Zn2SnSiO6 in R3, +2.4% biaxial strain in the (0001) plane | rigid-ion Morse (force field) | mean atomic volume: 10.5 Å^3/atom
stannic oxide in Fddd | GGA-PBEsol | mean atomic volume: 22.9 Å^3/atom [measured: SnO2 (P42/mnm): volume 11.91 Å³/atom (diffraction)]
CrZr2CN2 in P3m1, at 6 GPa | PET-OMat-S (machine-learned potential) | mean atomic volume: 10.9 Å^3/atom
Ag2Li in P2/m | LDA | mean atomic volume: 15.0 Å^3/atom
GaSc3Si in Pm-3m | PET-OMAD-S (machine-learned potential) | mean atomic volume: 23.7 Å^3/atom
orthorhombic platinum monosilicide in Pnma | GGA-PBE | mean atomic volume: 15.5 Å^3/atom [measured: volume 14.79 Å³/atom (diffraction)]
ruthenium metal | GGA-PBEsol | mean atomic volume: 13.3 Å^3/atom [measured: volume 13.55 Å³/atom (diffraction)]
Mn6HfSi6 in P6/mmm | GGA-PBE | mean atomic volume: 12.9 Å^3/atom
AgPdRb2F6 in I4/mmm, under uniaxial strain of -2% in the [001] direction | PW91 | mean atomic volume: 17.0 Å^3/atom
tetrasodium orthosilicate in P-1 | PET-OMat-S (machine-learned potential) | mean atomic volume: 13.2 Å^3/atom [measured: volume 12.71 Å³/atom (diffraction)]
TiZr2Hf2N5 in R-3m | rSCAN | mean atomic volume: 11.3 Å^3/atom
wurtzite carborundum, initial structure: wurtzite | PW91 | mean atomic volume: 10.7 Å^3/atom [measured: volume 10.34 Å³/atom (diffraction)]
cubic perovskite strontium hafnium oxide, at a pressure of 2 GPa | PET-MAD-S 1.6 (machine-learned potential) | mean atomic volume: 13.8 Å^3/atom
Al2GaP3 in P3m1 | PBE+D3 | mean atomic volume: 20.6 Å^3/atom
ZrPt2Se6 in P-3m1, +2.4% biaxial strain in the (0001) plane | rev-vdW-DF2 | mean atomic volume: 22.8 Å^3/atom
NbZrPb2O6 in P4/mmm, at a pressure of 12 GPa | SevenNet-l3i5 (machine-learned potential) | mean atomic volume: 13.5 Å^3/atom
Li4Zn2SiGeO8 in Pm | GGA-PBEsol | mean atomic volume: 10.4 Å^3/atom
InAlGa2Y2N6 in P1, 57% unlike-species pairs, P1 ordering | PET-MAD-S 1.6+D3(BJ) (machine-learned potential) | mean atomic volume: 13.6 Å^3/atom
HgY in Pm-3m | vdW-DF-cx | mean atomic volume: 24.2 Å^3/atom [measured: volume 24.92 Å³/atom (diffraction)]
Al3In5P7As in Cm, biaxial ε_∥ = +3%, (001) plane | GFN1-xTB (tight binding) | mean atomic volume: 24.8 Å^3/atom
cinnabar-type mercuric telluride | PET-MAD-S 1.6 (machine-learned potential) | mean atomic volume: 33.3 Å^3/atom [measured: HgTe (F-43m): volume 33.50 Å³/atom (diffraction)]
GaInCdTe4 in P222 | GGA-PBEsol | mean atomic volume: 33.1 Å^3/atom
ScTlCaN2 in R3m | PET-MAD-S 1.6 (machine-learned potential) | mean atomic volume: 16.0 Å^3/atom
MoAl in Cmmm | MACE-MPA-0 (machine-learned potential) | mean atomic volume: 15.3 Å^3/atom
TaTiO4 in P-421m, biaxial ε_∥ = -2.25%, (001) plane | MACE-MPA-0 (machine-learned potential) | mean atomic volume: 11.2 Å^3/atom
stannite-type copper manganese tin sulfide, biaxial ε_∥ = +1.5%, (100) plane | GGA-PBE | mean atomic volume: 20.9 Å^3/atom
AlCuSSe in R3m | revPBE+D3(BJ) | mean atomic volume: 19.4 Å^3/atom
HfZrSe4 in I-4m2 | GGA-PBEsol | mean atomic volume: 25.3 Å^3/atom
Y2Tl2S3O in Pm | PET-MAD-S 1.6 (machine-learned potential) | mean atomic volume: 24.7 Å^3/atom
NbTaLi2O6 in P4/m, at a pressure of 2 GPa | GGA-PBE | mean atomic volume: 11.4 Å^3/atom
Rb6OBr4 in R-3c | GGA-PBE | mean atomic volume: 39.3 Å^3/atom [measured: volume 36.95 Å³/atom (diffraction)]
WHfN in Cm | r²SCAN | mean atomic volume: 13.4 Å^3/atom